Crystal & Space group & Functional & Bulk modulus [GPa] & measured \\
\hline
TlBiSe2 (thallium bismuth selenide) & R-3m, No. 166 & r²SCAN+rVV10 & 43 & bulk modulus 35.1 GPa (powder, equation of state under pressure) \\